[r2SCANh] calcium iodide CaI₂ (P3̄m1), geometry: r2SCAN-rVV10: computed band gap = 4.59 eV [expt.: band gap 6.0 eV]
[HSE06+D3] Heusler Ni₂TiGa: formation energy per atom = -0.65 eV atom⁻¹ [expt.: formation enthalpy -170 kJ/mol (give or take 0.023, by high-temperature direct reaction calorimetry)]
[rev-vdW-DF2] KZn₄(BO₃)₃ (P2/c): formation energy per atom = -2.05 eV atom⁻¹
[vdW-DF3-opt2] InSb2Se4Br (C2/m): cell length a = 20.828 angstrom, b-axis lattice constant = 4.033 angstrom, c = 11.928 angstrom, interaxial angle β = 118.60 ° [expt.: a = 20.772, b = 4.002, c = 11.939 Å (293 K, X-ray diffraction, on the paper's own axes)]
[HSEsol] antifluorite Mg₂Pb: cell length a = 6.782 angstrom [expt.: a = 6.836 Å (300 K)]
[B3LYP] ruthenium titanium germanide Ru₂TiGe (Fm3̄m): computed direct band gap = 1.14 eV
[r2SCAN meta-GGA] Ba₃GeS₅ (Pnma): cell volume per atom = 28.3 A^3/atom [expt.: volume 27.49 Å³/atom (296 K, diffraction)]
[vdW-DF3-opt2] paramelaconite (Cu₄O₃) (remark: in its own antiferromagnetic order): net magnetization = 0.00 μB per atom
[SCAN] BaMn2P2 (I4/mmm): aggregate shear modulus = 37.3 GPa, polycrystalline Young's modulus E = 91.6 GPa, effective isotropic Poisson ratio = 0.228, elastic stiffness constant C11 = 130 GPa, elastic stiffness constant C12 = 13.8 GPa, elastic stiffness constant C13 = 31.9 GPa
[B3LYP] monazite-type SrSeO₄: formation energy per atom = -1.77 eV atom⁻¹ [expt.: formation enthalpy -1143 kJ/mol (298 K)]
[B3LYP] Gd₃Ga₅O₁₂ garnet (remark: in its own antiferromagnetic order): net magnetization = 0.00 μB per atom
[vdW-DF2] MnSiO₃ (P2₁/c): elastic stiffness constant C33 = 234 GPa, elastic stiffness constant C44 = 50.9 GPa, elastic stiffness constant C66 = 30.2 GPa